Computed values

Task: estimate the DFT-PBE result for LiSiNO (Pca21) (-1.2% uniaxial strain along [010]).
Answer: lattice constant a 5.246 Å, lattice constant b 6.334 Å, lattice constant c 4.797 Å, density 2.710 g/cm³, mean distance to the nearest neighbour 1.722 Å and shortest distance from N to its first shell of neighbours 1.764 Å
Measurements on LiSiNO (Pca21) find a = 5.199, b = 6.389, c = 4.74 Å (on the paper's own axes).

Q: What does PBEsol+SOC give for Rh (Fm-3m)?
A: The calculated band gap is 0.00 eV.
When it is measured, the band gap is 0 eV (a metal, no gap).

Task: estimate the PBE+U result for MnVO4 (Pmn21, No. 31) (+6.75% shear deformation between [100] and [001]).
Answer: largest spin moment on one atom 3.178 μB

Q: What does DFT-PBEsol give for ZrPtSi2 (Pmn21) (+1.2% biaxial strain in the (001) plane)?
A: The lattice constant a is 4.114 Å, the lattice constant b is 5.817 Å, the lattice constant c is 5.237 Å, the density is 9.076 g/cm³, the mean distance to the nearest neighbour is 2.585 Å and the shortest distance from Si to its first shell of neighbours is 2.532 Å.

Task: estimate the LAK result for B2 CoAl (Pm-3m, No. 221) (same cell size and shape as CoFe).
Answer: density of states within about 0.2 eV of the Fermi level 0.393 states/eV per atom, mean Fermi velocity 3.206 10⁵ m/s, spin polarisation near the Fermi level 64.57 % and largest spin moment on one atom 0.192 μB

Q: What does PET-OMat-S (machine-learned potential) give for BaPI (Cc, No. 9) (under biaxial strain of +2.4% in the (010) plane, other dimensions fixed)?
A: The lowest optical phonon at the zone centre (negative if imaginary) is 20.31 cm⁻¹.

Q: What does DFT-PBEsol give for Cd3Mg4O7 (Imm2)?
A: The hole mass (harmonic mean over directions) is 1.444 m_e.

Task: estimate the DFT-PBE result for ordered Si0.75Sn0.25 (P-4m2, No. 115) ((001) biaxial strain, ε = +0.8%).
Answer: volume 24.1 Å³ per atom

Task: estimate the DFT-PBE result for MnIn2O4 (Fd-3m) (+1.5% biaxial strain in the (001) plane, other dimensions held).
Answer: mean distance to the nearest neighbour 2.151 Å, shortest distance from In to its first shell of neighbours 2.222 Å and longest distance from In to its first shell of neighbours 2.237 Å

Task: estimate the SevenNet-0 (machine-learned potential) result for Pt2BeGa (Fm-3m, No. 225).
Answer: volume 13.5 Å³ per atom

Task: estimate the DFT (r2SCAN) result for SnSi5C6 (P3m1, No. 156) (under an applied pressure of 1.5 GPa).
Answer: calculated band gap 1.06 eV

Task: estimate the DFT (r2SCAN) result for Cd6Se3TeS2 (P2, No. 3).
Answer: calculated band gap 0.53 eV